First-principles data

PET-OMAD-S (machine-learned potential) gives CdIn₄P₄S (R3m) a shear modulus (Hill average) of 28.18 GPa, a Young's modulus (Hill average) of 73.39 GPa, an elastic constant C11 of 106.7 GPa, an elastic constant C12 of 42.76 GPa, an elastic constant C13 of 35.81 GPa and an elastic constant C33 of 113.8 GPa. GGA-PBEsol gives ordered LiAlSi₀.₂₅Ge₀.₇₅ (P4̄3m) a shear modulus (Hill average) of 51.53 GPa, a Young's modulus (Hill average) of 121.0 GPa, a highest zone-centre vibration of the computed cell of 405.8 cm⁻¹, an energy of mixing from LiAlGe and LiAlSi in the F-43m structure of -0.403 meV/atom, a Poisson's ratio (Hill average) of 0.174 and a longitudinal speed of sound in a polycrystal of 6.568 km/s. GGA-PBEsol predicts that AuPbAsO₄ (P1̄) has a shear modulus (Hill average) of 16.37 GPa, a Young's modulus (Hill average) of 42.67 GPa, a Poisson's ratio (Hill average) of 0.303, a longitudinal speed of sound in a polycrystal of 2.682 km/s and a transverse speed of sound in a polycrystal of 1.425 km/s. MACE-MPA-0 (machine-learned potential) predicts that Nb₄Cu intermetallic (C2/m) has a shear modulus (Hill average) of 45.37 GPa, a Young's modulus (Hill average) of 124.5 GPa, a Poisson's ratio (Hill average) of 0.372, a longitudinal speed of sound in a polycrystal of 5.144 km/s, a transverse speed of sound in a polycrystal of 2.323 km/s and an elastic Debye temperature of 302.2 K. PET-MAD-S 1.6 (machine-learned potential) predicts that Y₂NbVO₈ (yttrium niobium vanadium oxide) (I4̄) has a shear modulus (Hill average) of 45.97 GPa, a Young's modulus (Hill average) of 124.5 GPa, a highest zone-centre vibration of the computed cell of 793.0 cm⁻¹, a Poisson's ratio (Hill average) of 0.354, a longitudinal speed of sound in a polycrystal of 6.316 km/s and a transverse speed of sound in a polycrystal of 3.000 km/s. GGA-PBEsol predicts that anti-Ruddlesden-Popper Ca₄P₂O has a shear modulus (Hill average) of 46.68 GPa, a Young's modulus (Hill average) of 113.5 GPa, an elastic constant C11 of 148.8 GPa, an elastic constant C12 of 21.49 GPa and an elastic constant C13 of 31.86 GPa. MACE-MPA-0 (machine-learned potential) gives Co₃AgC (cobalt silver carbide) (Pm3̄m) a shear modulus (Hill average) of 93.54 GPa, a Young's modulus (Hill average) of 239.7 GPa, an elastic constant C11 of 325.8 GPa, an elastic constant C12 of 111.0 GPa, an elastic constant C44 of 85.30 GPa and a Poisson's ratio (Hill average) of 0.281. GGA-PBEsol predicts that BaCdSn2Te4 (P2/m) has a shear modulus (Hill average) of 15.81 GPa, a Young's modulus (Hill average) of 42.13 GPa, a Poisson's ratio (Hill average) of 0.333, a longitudinal speed of sound in a polycrystal of 3.167 km/s, a transverse speed of sound in a polycrystal of 1.586 km/s and an elastic Debye temperature of 165.2 K. GGA-PBEsol gives Cd2AsI (I-42d) a shear modulus (Hill average) of 10.31 GPa, a Young's modulus (Hill average) of 28.04 GPa, an elastic constant C11 of 39.76 GPa, an elastic constant C12 of 29.21 GPa and an elastic constant C13 of 29.33 GPa. PET-OMAD-S (machine-learned potential) predicts that antiperovskite Sr₃NSb has a shear modulus (Hill average) of 44.00 GPa, a Young's modulus (Hill average) of 102.2 GPa, an elastic constant C11 of 114.3 GPa, an elastic constant C12 of 18.33 GPa, an elastic constant C44 of 41.52 GPa and a highest zone-centre vibration of the computed cell of 414.4 cm⁻¹. GGA-PBEsol predicts that ordered Hf₀.₅Ti₀.₅GeC₂ (P3m1) has a shear modulus (Hill average) of 50.95 GPa, a Young's modulus (Hill average) of 138.4 GPa, an elastic constant C11 of 288.4 GPa, an elastic constant C12 of 103.2 GPa and an elastic constant C13 of 88.31 GPa. MACE-MPA-0 (machine-learned potential) predicts that ZrVNi₂Ge₄ (zirconium vanadium nickel germanide) (P4mm) has a shear modulus (Hill average) of 62.10 GPa, a Young's modulus (Hill average) of 159.0 GPa, an elastic constant C11 of 185.3 GPa, an elastic constant C12 of 100.1 GPa, an elastic constant C13 of 93.05 GPa and an elastic constant C33 of 150.0 GPa. PET-OMat-S (machine-learned potential) gives ordered Ba₀.₅Sr₀.₅Sc₂InGa (Amm2) a shear modulus (Hill average) of 16.36 GPa, a Young's modulus (Hill average) of 43.41 GPa, a Poisson's ratio (Hill average) of 0.327, a longitudinal speed of sound in a polycrystal of 3.752 km/s, a transverse speed of sound in a polycrystal of 1.903 km/s and an elastic Debye temperature of 208.0 K. SevenNet-l3i5 (machine-learned potential) predicts that TiCu₃Zn₄ intermetallic (P4/mmm) (remark: doubtful: it relaxed to a cell whose proportions differ from the given one's by over 8%) has a shear modulus (Hill average) of 26.83 GPa, a Young's modulus (Hill average) of 74.71 GPa, an elastic constant C11 of 142.7 GPa, an elastic constant C12 of 94.67 GPa, an elastic constant C13 of 108.4 GPa and an elastic constant C33 of 130.3 GPa. PET-OMAD-S (machine-learned potential) gives Zr2SeS (Imma) a shear modulus (Hill average) of 45.72 GPa, a Young's modulus (Hill average) of 119.1 GPa, a highest zone-centre vibration of the computed cell of 291.2 cm⁻¹, an energy of mixing from ZrS and ZrSe in the P4/nmm structure of 24.42 meV/atom, a Poisson's ratio (Hill average) of 0.302 and a longitudinal speed of sound in a polycrystal of 4.943 km/s. MACE-MPA-0 (machine-learned potential) gives LaPdGa₃ intermetallic (I4mm) a shear modulus (Hill average) of 31.70 GPa, a Young's modulus (Hill average) of 83.47 GPa, an elastic constant C11 of 108.5 GPa, an elastic constant C12 of 43.52 GPa, an elastic constant C13 of 66.25 GPa and an elastic constant C33 of 124.6 GPa. r2SCAN meta-GGA predicts that ordered Mg₀.₅Hg₀.₅Te (P4̄m2) has a shear modulus (Hill average) of 13.65 GPa, a Young's modulus (Hill average) of 36.66 GPa, a highest zone-centre vibration of the computed cell of 253.9 cm⁻¹, an energy of mixing from HgTe and MgTe in the F-43m structure of 12.95 meV/atom, a Poisson's ratio (Hill average) of 0.342 and a longitudinal speed of sound in a polycrystal of 3.145 km/s. PET-OMat-S (machine-learned potential) predicts that TlYTe₂ (thallium yttrium telluride) (R3m) has a shear modulus (Hill average) of 14.66 GPa, a Young's modulus (Hill average) of 37.74 GPa, an elastic constant C11 of 47.46 GPa, an elastic constant C12 of 18.52 GPa, an elastic constant C13 of 20.84 GPa and an elastic constant C33 of 51.40 GPa. PET-OMAD-S (machine-learned potential) predicts that Sr₂ScWS₃O₃ (Cm) has a shear modulus (Hill average) of 46.63 GPa, a Young's modulus (Hill average) of 120.9 GPa, a Poisson's ratio (Hill average) of 0.296, a longitudinal speed of sound in a polycrystal of 5.556 km/s, a transverse speed of sound in a polycrystal of 2.990 km/s and an elastic Debye temperature of 383.2 K. SevenNet-0 (machine-learned potential) gives MoW₂Co intermetallic (Ama2) a shear modulus (Hill average) of 80.97 GPa, a Young's modulus (Hill average) of 224.4 GPa, a highest zone-centre vibration of the computed cell of 286.0 cm⁻¹, an energy of mixing from Mo3Co and W3Co in the Pm-3n structure of -24.83 meV/atom, a Poisson's ratio (Hill average) of 0.386 and a longitudinal speed of sound in a polycrystal of 5.456 km/s. PET-OMat-S (machine-learned potential) predicts that YIrCoSi₂ (yttrium iridium cobalt silicide) (I4̄m2) has a shear modulus (Hill average) of 94.93 GPa, a Young's modulus (Hill average) of 237.3 GPa, an elastic constant C11 of 272.9 GPa, an elastic constant C12 of 108.8 GPa, an elastic constant C13 of 98.80 GPa and an elastic constant C33 of 265.8 GPa. SevenNet-0+D3(BJ) (machine-learned potential) predicts that ordered LiAlSe₁.₅Te₀.₅ (C2) has a shear modulus (Hill average) of 14.32 GPa, a Young's modulus (Hill average) of 38.07 GPa, a Poisson's ratio (Hill average) of 0.329, a longitudinal speed of sound in a polycrystal of 3.868 km/s, a transverse speed of sound in a polycrystal of 1.951 km/s and an elastic Debye temperature of 226.2 K. GGA-PBEsol gives SrCO₃ (Imm2) a shear modulus (Hill average) of 16.67 GPa, a Young's modulus (Hill average) of 45.93 GPa, a Poisson's ratio (Hill average) of 0.378, a longitudinal speed of sound in a polycrystal of 4.842 km/s and a transverse speed of sound in a polycrystal of 2.145 km/s. In the lab, SrCO3 (Pnma) shows a longitudinal speed of sound of 5.3 km/s (isotropic average from Brillouin elastic constants) and a transverse speed of sound of 2.8 km/s (isotropic average from Brillouin elastic constants). In the lab, SrCO3 (strontianite (aragonite type), Pnma) shows a shear modulus of 32 GPa (single crystal, 298 K, aggregate from single-crystal stiffnesses, Brillouin spectroscopy). GGA-PBEsol gives YAlPAs (Cc) a shear modulus (Hill average) of 37.69 GPa, a Young's modulus (Hill average) of 94.78 GPa, a Poisson's ratio (Hill average) of 0.257, a longitudinal speed of sound in a polycrystal of 5.186 km/s, a transverse speed of sound in a polycrystal of 2.964 km/s and an elastic Debye temperature of 352.8 K.